[DFT (r2SCAN)] MgPd6Al8 (R-3): volume per atom = 16.1 Å3/atom
[r2SCAN+U+rVV10] TiV2O4 (P-1): volume per atom = 10.6 Å3/atom
[r2SCAN+rVV10] Sc2RuAg (Fm-3m): volume per atom = 17.6 Å3/atom
[r2SCAN+rVV10] CoZr6Cl15 (Im-3m): volume per atom = 24.0 Å3/atom
[r2SCAN+rVV10] Zr4CN3 (R-3m): volume per atom = 12.3 Å3/atom
[DFT (r2SCAN)] Ba2Zr2O5 (P4/mmm): volume per atom = 16.3 Å3/atom
[DFT (r2SCAN)] V2Cu (Immm), spin polarisation off: volume per atom = 12.9 Å3/atom
[DFT (r2SCAN)] ZnBe3Te4 (P-43m): volume per atom = 24.1 Å3/atom
[DFT (r2SCAN)] Cu8ScGa7O16 (C2/m): volume per atom = 11.1 Å3/atom
[DFT (r2SCAN)] V6MoMn (P4/mmm): volume per atom = 13.3 Å3/atom
[DFT (r2SCAN)] La2Pd5Ga3 (Ibam): volume per atom = 19.4 Å3/atom
[vdW-DF3-opt2] Zr2AsTe2 (R-3m): volume per atom = 25.6 Å3/atom
[r2SCAN+U] Sr16Ni15IrO48 (P-1): volume per atom = 12.1 Å3/atom
[DFT (r2SCAN)] Cs2CaH4 (I4/mmm): volume per atom = 23.4 Å3/atom
[DFT (r2SCAN)] Hf14Al28C35O (R3), spin polarisation off: volume per atom = 11.6 Å3/atom
[r2SCAN+rVV10] Nb3TeBr3Cl4 (P3m1): volume per atom = 25.8 Å3/atom
[DFT (r2SCAN)] NdNiSb (F-43m): volume per atom = 22.8 Å3/atom
[DFT (r2SCAN)] WNi4 (I4/m): volume per atom = 11.3 Å3/atom; vs observed: volume = 11.67 Å³/atom (diffraction)
[DFT (r2SCAN)] BaTb2O4 (Pnma): volume per atom = 15.8 Å3/atom
[DFT (r2SCAN)] Li2ZrN2 (lithium zirconium nitride) (P-3m1): volume per atom = 10.1 Å3/atom
[DFT (r2SCAN)] TiMn6Ge6 (P6/mmm): volume per atom = 13.9 Å3/atom
[r2SCAN+rVV10] Cs2HgNiCl6 (I4/mmm): volume per atom = 26.1 Å3/atom
[DFT (r2SCAN)] TaOs (Pm-3m): volume per atom = 15.9 Å3/atom
[DFT (r2SCAN)] HfNi2Si2 (I4/mmm): volume per atom = 13.3 Å3/atom